Task: estimate the PET-MAD-S 1.6 (machine-learned potential) result for Hg3P2 in Pn-3m (remark: without LO-TO splitting).
Answer: top zone-centre optical mode 189 cm^-1

Q: What does MACE-MPA-0 (machine-learned potential) give for monoclinic Ru$_{2}$FeNi in C2/m ((001)-plane biaxial strain: +2.4%, cell clamped out of plane)?
A: The strain energy per atom is 20.11 meV per atom and the mean in-plane normal stress in the tension-positive convention is 9.947 GPa.

Q: What does DFT (PBEsol) give for tetragonal NaCuSnN$_{2}$ in P-4m2?
A: The computed bandgap is 0.00 eV.

Q: What does DFT (PBE) give for trigonal Ga$_{2}$AlAs$_{2}$Sb in P3m1 (remark: without LO-TO splitting)?
A: The top zone-centre optical mode is 342 cm^-1.

Q: What does PBE+D3(BJ) give for orthorhombic ZnSn$_{3}$O$_{4}$ in Pmm2 (pressurized to 4.5 GPa)?
A: The lattice constant a is 3.754 Å, the cell length b is 7.606 Å, the lattice parameter c is 4.324 Å, the ρ$_{calc}$ is 6.530 g/cc and the mean NN distance is 2.109 Å.

Task: estimate the SevenNet-l3i5 (machine-learned potential) result for tetragonal Sr$_{2}$RuPbO$_{6}$ in P4/mmm (remark: without LO-TO splitting).
Answer: top zone-centre optical mode 674 cm^-1

Task: estimate the MACE-MPA-0 (machine-learned potential) result for Sc2LuAlO6 in R3.
Answer: elastic stiffness constant C$_{44}$ 87.88 GPa, Poisson's ratio ν$_{H}$ in the Hill approximation 0.294, polycrystalline P-wave velocity 7.237 km s⁻¹, polycrystalline transverse sound velocity 3.909 km s⁻¹ and Debye characteristic temperature from elastic data 575.3 K

Q: What does r2SCAN meta-GGA give for orthorhombic MgNiZn in Imma (pressurized to 9 GPa)?
A: The average DOS within approximately ±0.2 eV of the Fermi level is 0.393 states/eV per atom.

Task: estimate the DFT (PBEsol) result for tetragonal K$_{2}$Si$_{2}$O$_{5}$ (potassium disilicate) in I4$_{1}$/a (+2% isotropic strain within the (110) plane).
Answer: average electron effective mass 0.52 m0

Q: What does r2SCAN+D3(BJ) give for hexagonal TiMoS$_{4}$ in P-6m2 (+0.75% [11-20]/[1-100] shear strain)?
A: The mean NN distance is 2.410 Å, the d$_{min}$(Mo–first shell) is 2.414 Å and the longest Mo–neighbour distance in the first coordination sphere is 2.420 Å.

Q: What does r2SCAN meta-GGA give for monoclinic TiHfGe$_{2}$Si$_{2}$ in C2 (at the lattice parameters of TiTaGe$_{2}$Si$_{2}$)?
A: The mean NN distance is 2.579 Å and the average distance from the Hf site to its 10 nearest neighbors is 2.742 Å.

Q: What does DFT (PBEsol) give for monoclinic TiNbN$_{2}$ in C2/m (-1% isotropic strain within the (001) plane)?
A: The lattice constant a is 13.10 Å, the cell length b is 2.994 Å, the lattice parameter c is 6.146 Å, the ρ$_{calc}$ is 7.149 g/cc, the mean NN distance is 2.100 Å and the d$_{min}$(Ti–first shell) is 2.074 Å.

Task: estimate the AM05 result for hexagonal BaAlSi in P-6m2 ((0001)-plane biaxial strain: -1.5%, cell clamped out of plane).
Answer: average DOS within approximately ±0.2 eV of the Fermi level 0.585 states/eV per atom, mean Fermi speed 4.133 10⁵ m/s, strain energy per atom 6.248 meV per atom and mean in-plane normal stress in the tension-positive convention -2.522 GPa

Q: What does DFT (PBE) give for trigonal Ge$_{2}$C in P-3m1 (at the lattice parameters of Si$_{2}$C)?
A: The average DOS within approximately ±0.2 eV of the Fermi level is 0.274 states/eV per atom.

In the lab, Si (P63/mmc) shows a band gap of 1.2 eV (4-layer polytype, optical transmission).
Q: What does WC give for lonsdaleite silicon?
A: The computed bandgap is 0.35 eV.

Task: estimate the rigid-ion Morse (force field) result for rhombohedral ordered Mg$_{0.75}$Zn$_{0.25}$O in R-3m (-0.5% strain applied along the [11-20] axis).
Answer: mean atomic volume 9.4 Å^3/atom

Q: What does DFT (PBE) give for InGaAl2N4 in P-42m (+1% uniaxial strain along [100])?
A: The computed minimum vertical band gap is 1.735 eV.

Q: What does DFT (PBE) give for monoclinic LiGeTaO$_{5}$ in C2/c (+1.2% strain applied along the [010] axis)?
A: The average electron effective mass is 1.03 m0.

Task: estimate the DFT (PBE) result for CoAuSn2 in P-3m1 (remark: without LO-TO splitting).
Answer: top zone-centre optical mode 209 cm^-1

Task: estimate the DFT (PBEsol) result for orthorhombic Fe$_{3}$PtNi$_{8}$ in Pmmm (+3% isotropic strain within the (001) plane).
Answer: average DOS within approximately ±0.4 eV of the Fermi level 0.938 states/eV per atom, spin polarization near E$_{F}$ -57.01 %, maximum atom-resolved spin moment 2.905 Bohr magnetons, strain energy per atom 14.57 meV per atom and mean in-plane normal stress in the tension-positive convention 6.732 GPa

Q: What does PBE+D3 give for SrCaCu2Se4 in P4/mmm (-2.25% biaxial strain in the (100) plane)?
A: The average DOS within approximately ±0.2 eV of the Fermi level is 0.327 states/eV per atom.

Task: estimate the DFT (PBEsol) result for rhombohedral Cd$_{2}$SnGeO$_{6}$ in R3 (at the lattice parameters of Cu$_{2}$SnGeO$_{6}$).
Answer: mean NN distance 1.912 Å and average distance from the Cd site to its 6 nearest neighbors 2.299 Å

Task: estimate the DFT (PBE) result for InGaSb2 in P3m1 (-2% biaxial strain in the (0001) plane).
Answer: lattice constant a 4.442 Å, lattice parameter c 7.545 Å, ρ$_{calc}$ 5.513 g/cc, mean NN distance 2.723 Å, d$_{min}$(Sb–first shell) 2.694 Å and longest Sb–neighbour distance in the first coordination sphere 2.865 Å

Task: estimate the GFN1-xTB (tight binding) result for rhombohedral Bi$_{4}$Te$_{2}$Se in R-3m.
Answer: compression modulus 76 GPa

Q: What does DFT (PBEsol) give for LaPt2Si in R-3m (-1% uniaxial strain along [11-20])?
A: The lattice constant a is 4.194 Å, the lattice parameter c is 15.73 Å, the ρ$_{calc}$ is 11.66 g/cc, the mean NN distance is 2.645 Å, the d$_{min}$(La–first shell) is 3.101 Å and the longest La–neighbour distance in the first coordination sphere is 3.570 Å.

Measurements on SiO2 (amorphous) find an electron mass of 0.5 m_e (film, tunnelling effective mass, thermally grown thin oxide, Fowler-Nordheim tunnelling).
Q: What does PW91 give for SiO2 in C2/c?
A: The average electron effective mass is 0.55 m0.

In experiments on ZrO2 (tetragonal, P42/nmc) at ambient pressure, the highest zone-centre phonon is 648 cm⁻¹ (powder, Raman spectroscopy).
Task: estimate the DFT (PBE) result for tetragonal zirconia (pressurized to 6 GPa) (remark: without LO-TO splitting).
Answer: top zone-centre optical mode 646 cm^-1

Measurements on ScN (rock-salt, Fm-3m) find a smallest direct gap of 2.1 eV.
Task: estimate the GW (G0W0 from LDA) result for h-ScN in P63/mmc.
Answer: computed minimum vertical band gap 2.358 eV

Task: estimate the r2SCAN+D3(BJ) result for monoclinic ordered SnSe$_{1.25}$S$_{0.75}$ in Cm (+4.5% strain applied along the [001] axis).
Answer: direction-averaged hole mass m$_{h}$ (harmonic mean) 0.772 m0

Task: estimate the DFT (PBE) result for cubic ordered Ge$_{2.5}$Si$_{0.5}$N$_{4}$ in F-43m.
Answer: computed minimum vertical band gap 1.912 eV

Task: estimate the PET-OMat-S (machine-learned potential) result for Si5C3Ge2 in Cm (+3.6% uniaxial strain along [001]).
Answer: mean atomic volume 14.5 Å^3/atom

Task: estimate the DFT (PBE) result for orthorhombic Hf$_{2}$TiWSi$_{8}$ in C222 (+3.38% [001]/[100] shear strain).
Answer: mean NN distance 2.571 Å, d$_{min}$(Ti–first shell) 2.624 Å and longest Ti–neighbour distance in the first coordination sphere 2.886 Å